First-principles data

Compound, Symmetry, Case, experiment, Functional, Remark, Result
WIn2Al4O12, "P1, triclinic", -, -, TPSS, doubtful, effective mass of electrons 2.90 m0
VZrTeS7, "P1, triclinic", -, -, PBE, -, density of states within about 0.4 eV of the Fermi energy 0.341 states/eV per atom; enthalpy of mixing ΔH_mix from the P422 end members ZrVTe8 and ZrVS8 16.21 meV atom⁻¹
Nb2CN, "P3m1, trigonal", -, -, PET-MAD-S 1.6 (machine-learned potential), -, atomic volume 13.7 Å3/atom
TaRu2Al, P4/mmm, "(110) surface, 4.4 Å film", -, PBE, -, average distance from each atom to its closest neighbor 2.580 Å; z_max − z_min of the slab's atomic positions 2.316 Å; smallest interatomic separation 2.567 Å
SrFe2As2 (strontium iron arsenide), "I4/mmm, tetragonal", -, "a = 3.924, c = 12.364 Å (diffraction)", PBEsol, -, lattice parameter along the a axis 3.929 Å; lattice parameter c 11.26 Å
VHfO4, "F222, orthorhombic", -, -, PBEsol, doubtful, density of states within about 0.4 eV of the Fermi energy 0.440 states/eV per atom; spin polarization near the Fermi level 91.80 %
ordered Hf0.5Ti0.5O2, "Pc, monoclinic", "(010) slab, 5.3 Å film", -, PBEsol, -, average distance from each atom to its closest neighbor 1.872 Å; z_max − z_min of the slab's atomic positions 4.372 Å; smallest interatomic separation 1.811 Å
ordered Sn0.5Ge2.5N4, "R-3m, rhombohedral", "point defect O_N (next to 4 Ge), 1 in 16", -, PBE, doubtful: it includes the strain energy of another functional's geometry, ΔE_sub -1.60 eV
GaIn2As3, "I-4m2, tetragonal", "(100) slab, 8.4 Å film", -, PW91, doubtful: it includes the strain energy of another functional's geometry, surface energy γ 0.47 J/m^2
SnGeSb4Te8, "Cm, monoclinic", "isolated sheet, 1 layer", -, PBE+D3, doubtful, ionisation energy 4.93 eV
SnCs2Br2I4, "Imm2, orthorhombic", -, -, PBE, -, lattice parameter along the a axis 8.416 Å; cell parameter along the b axis 11.80 Å; lattice parameter c 8.342 Å; density 4.216 g/cm^3; average distance from each atom to its closest neighbor 3.101 Å; smallest interatomic separation 2.671 Å
TiCoSi, Pnma, "(100) surface, 9.1 Å film", -, LDA, doubtful: it includes the strain energy of another functional's geometry, surface energy γ 3.07 J/m^2
InRu6La2Si3, "Pmm2, orthorhombic", "point defect Lu_La (next to 2 In, 2 La, 12 Ru and 4 Si), 1 in 4", -, vdW-DF-C09, -, density of states within about 0.4 eV of the Fermi energy 0.854 states/eV per atom
NbTaN, "P31m, trigonal", "point defect O_i (q = 0), 27-atom cell", -, r2SCAN, -, density of states within about 0.4 eV of the Fermi energy 0.386 states/eV per atom
MnKP, "P4/nmm, tetragonal", -, "ordered moment = 3.96 μB (powder, for Mn, 12 K, neutron diffraction)", PBE, not the ground state, density of states within about 0.2 eV of the Fermi energy 0.745 states/eV per atom; spin polarization near the Fermi level -44.78 %; largest local magnetic moment (spin contribution) 1.796 Bohr magnetons
wolframite InTaO4, P2/c, "neutral In vacancy, 24-atom cell", -, HSE06, -, calculated widest gap in the density of states around E_F 2.753 eV; calculated energy separation between the highest filled and lowest empty states 2.022 eV; net μ_spin per cell 3 Bohr magnetons; largest local magnetic moment (spin contribution) 0.677 Bohr magnetons
ferroelectric LiTaO3, R3c, "neutral Li interstitial, 40-atom cell, from the pure elements", -, PBE, -, formation energy -0.05 eV
Li2TiF6, P42/mnm, "neutral F vacancy (site 2 of 2), 36-atom cell, from the pure elements", -, SevenNet-l3i5 (machine-learned potential), -, formation energy 4.40 eV
Sn3Se5S, "R3, rhombohedral", "isolated sheet, 2 layers", -, HSE06@PBE, doubtful, ionisation energy 6.57 eV
Cd3HgSTe2Se, Cm, -, -, PBEsol, -, isotropic shear modulus μ (Hill approximation) 14.02 GPa; VRH-averaged elastic modulus E 38.26 GPa; highest zone-center phonon frequency of the computed cell 246.4 cm⁻¹; enthalpy of mixing ΔH_mix from the R3m end members Cd3HgSTe3 and Cd3HgSSe3 7.402 meV atom⁻¹; Poisson's ratio (Voigt–Reuss–Hill average) 0.364; isotropic aggregate V_P 3.253 km s⁻¹
GaTi2, -, "slab cut parallel to the (10-10) plane, about 8 Å thick", -, PBEsol, -, E_vac − E_F 3.93 eV
NiFeB2, "P2_1/m, monoclinic", "(010) slab, 9.1 Å film", -, PET-MAD-S 1.6 (machine-learned potential), -, surface energy γ 3.04 J/m^2
CoThSi3, "I4mm, tetragonal", "point defect V_Co (q = 0), 25-atom cell, from the pure elements", -, r²SCAN+rVV10, -, formation energy 2.95 eV
VSeS, "P-6m2, hexagonal", -, -, PBE+D3(BJ), -, lattice parameter along the a axis 3.211 Å; lattice parameter c 24.02 Å